Calculated properties

formula & symmetry & case & measured & theory & result \\
\hline
CuInSi2O6 & R3 & - & - & r²SCAN & calculated largest energy gap near the Fermi level 1.089 eV; calculated E_gap (HOMO-LUMO) 0.625 eV \\
(010)-oriented ScBi3Se6 surface & P21/m & film thickness 8.0 Å & - & LDA & calculated band gap E_g 0.89 eV \\
V4GaS8 & F-43m & - & a = 9.665 Å (295 K, synchrotron powder X-ray diffraction) & PBEsol & a-axis lattice constant 9.507 angstrom; theoretical density 4.096 g/cm^3; average nearest-neighbor distance ⟨d_NN⟩ 2.260 angstrom; min. internuclear distance 2.258 angstrom \\
(11-20)-oriented Sr2NiCu surface & R3m & film thickness 8.3 Å & - & WC & electron work function 1.81 eV \\